We ran DFT-r2SCAN on RhIrSb (Pnma) and found that its volume per atom is 16.4 A^3/atom.
When Na₆Nb₅MoOF₃₅ (#1) is calculated with optB86b-vdW, the net magnetization is 0.00 μB per atom.
We ran BEEF-vdW on MoAlSi (Fdd2) and found that its ρ_calc is 5.81 g cm⁻³, its energy relative to the most stable decomposition products is 22 meV atom⁻¹ and its electronic DOS g(EF) is 0.60 per eV per atom.
When LiAg2VO4 (I-42m) is calculated with DFT-r2SCAN, the enthalpy of formation is -1.66 eV per atom.
When alumina (Al₂O₃) (#74) is calculated with DFT-HSE06, the enthalpy of formation is -3.12 eV per atom. As measured, Al2O3 (R-3c) has a formation enthalpy of -1675 kJ/mol (298.15 K).
We ran DFT-r2SCAN on PdSnF6 (R-3) and found that its volume per atom is 14.1 A^3/atom.
We ran DFT-r2SCAN on Sr3MgGe5O14 (P321) and found that its bulk modulus B0 is 94 GPa.
When Ca₂SnS₄ (#62) is calculated with r2SCAN+rVV10, the bulk modulus B0 is 44 GPa.